DFT results

TaVPt4Ni2 [C222] by N12 => magnetization M 0.05 μB/atom
CaAu2GaAl [I-4m2], (1 0 0)-oriented surface, 6.2 Å slab by AM05 (remark: doubtful: it includes the strain energy of another functional's geometry) => surface formation energy 1.12 J m⁻²
BaSrCa2Pt [P2/m] by MGGAC => DOS near EF (about ±0.4 eV) 0.679 states/eV per atom
BaCaCuBiO5 [P4mm], La_{Ca} center, 1 out of 4 by PBEsol+DMFT => largest screened d-shell local moment in the paramagnetic phase 0.025 μB, largest instantaneous d-shell magnetic moment 0.367 μB
EuGa2Al2 [I4/mmm], (1 0 0)-oriented surface, 6.3 Å slab by r2SCAN => magnetization M 1.46 μB/atom
In2Se [P63/mmc] by r2SCAN+SOC => formation energy from the elements -0.37 eV/atom
TiNb5 [Cmmm] by r2SCAN => atomic volume 17.8 Å3/atom
BaCuPS4 [I-4] by HSE06 => formation energy from the elements -0.95 eV/atom
Hf5In3 [Cmmm] by TM => DOS near EF (about ±0.4 eV) 0.819 states/eV per atom
Sc2SbTe [P4/mmm], P_{Te} center, 1 out of 8 by vdW-DF3-opt2 => DOS near EF (about ±0.4 eV) 0.472 states/eV per atom
CaGe2P2 [R-3m] by rVV10 => DOS near EF (about ±0.4 eV) 0.107 states/eV per atom
LaAl3S6 [R3] by PET-MAD-S 1.6 (machine-learned potential) => Debye temperature from elastic wave velocities 377.5 K
Mn2CoNi [I-4m2], (1 0 0)-oriented surface, 3.5 Å slab by PBEsol => vacuum work function 3.86 eV
NbW4Mo [Amm2], (0 1 0)-oriented surface, 6.3 Å slab by PET-MAD-S 1.6 (machine-learned potential) => surface formation energy 3.80 J m⁻²
BaO2 [Immm] by HSE06 => atomic volume 18.3 Å3/atom [observed: BaO2 (I4/mmm): volume 16.33 Å³/atom (diffraction)]
CsRb2TaS2Se2 [Fmm2] by MACE-MPA-0 (machine-learned potential) => B0 15 GPa